[DFT-PBEsol] MoO5Zr (Pm): lattice parameter a = 3.922 Å, lattice parameter b = 3.763 Å, lattice constant c = 6.477 Å, density = 4.683 g/cm³, average nearest-neighbor distance = 1.880 Å, β angle of the conventional unit cell = 97.59 deg
[TPSS] ordered W0.5Mo0.5Si2 (C2/m), +2% equibiaxial strain in (001): density of states within about 0.2 eV of the Fermi energy = 0.098 states/eV per atom
[DFT-PBE] full-Heusler AlRu2Ti: C44 = 94.44 GPa, Poisson's ratio (Voigt–Reuss–Hill average) = 0.306, longitudinal wave speed cL in a polycrystal = 6.407 km s⁻¹, polycrystalline transverse sound velocity = 3.388 km s⁻¹, Debye temperature derived from elastic moduli = 466.6 K
[DFT (LDA)] AgAu4In2Sn (Pmm2), uniaxially strained by -2.25% along [100], zero transverse strain: theoretical bandgap energy = 0.0 eV
[DFT-PBEsol] Mn2Sb2Sc (P-3m1): formation energy from the elements = -0.1 eV/atom
[DFT-PBE] Co3Se2Sn2 (R-3m): density of states within about 0.2 eV of the Fermi energy = 0.527 states/eV per atom, spin polarization around the Fermi energy = 41.23 %, maximum local spin moment = 0.300 Bohr magnetons
[DFT-PBEsol] low-temperature 4H-MnO3Sr, -1.5% equibiaxial strain in (001) (remark: not the ground state): volume = 11 A^3/atom [experiment: unstrained MnO3Sr (P63/mmc): volume = 11.64 Å³/atom (diffraction)]
[PET-OMAD-S (machine-learned potential)] PtSe2, two-dimensional crystal (remark: without LO-TO splitting): highest optical phonon frequency at Γ = 237 cm-1
[MACE-MPA-0 (machine-learned potential)] ordered Si0.5Ge0.5 (Pmma), -2.4% equibiaxial strain in (100): lowest ω_opt(Γ) (< 0 if imaginary) = 106.8 cm-1
[PET-OMat-S (machine-learned potential)] Al2AsGaSb2 (P3m1): C44 = 26.75 GPa
[rVV10] WHf3Se5Te3 (P3m1), on the lattice of WMo3Se5Te3: average nearest-neighbor distance = 2.715 Å, average Hf-site bond length (6 nearest neighbors) = 2.745 Å
[GW (G0W0@LDA)] zinc-blende AlP (F-43m): theoretical bandgap energy = 2.5 eV [experiment: band gap = 2.4 eV (zincblende, indirect)]
[DFT-PBE] Al4PAs3 (R3m): compression modulus = 71 GPa
[DFT-PBE] Al3NiRh (P3m1): theoretical bandgap energy = 0.0 eV
[GW (G0W0@PBE)] GaIn2O6Sc (P-6m2), pressure: 8 GPa: theoretical Eg (direct) = 3.405 eV
[DFT-r2SCAN] ordered RuGe0.75Si0.25 (R3): volume = 14 A^3/atom